{"formula": "B2PN", "sg": "P-4m2", "xc": "PBE", "volume [A^3/atom]": 8.8}
{"formula": "3C-SiC", "sg": "F-43m", "case": "-1.2% uniaxial strain along [110]", "expt.": "unstrained SiC (F-43m): volume 10.35 Å³/atom (diffraction)", "xc": "PBE", "volume [A^3/atom]": 10.4}
{"formula": "BAl2As2Sb", "sg": "I-4m2", "xc": "r2SCAN", "volume [A^3/atom]": 21.7}
{"formula": "fluorite-type PtAl2", "sg": "Fm-3m", "case": "+1.5% biaxial strain in the (110) plane", "expt.": "unstrained PtAl2 (Fm-3m): volume 17.20 Å³/atom (diffraction)", "xc": "PBEsol", "volume [A^3/atom]": 17.3}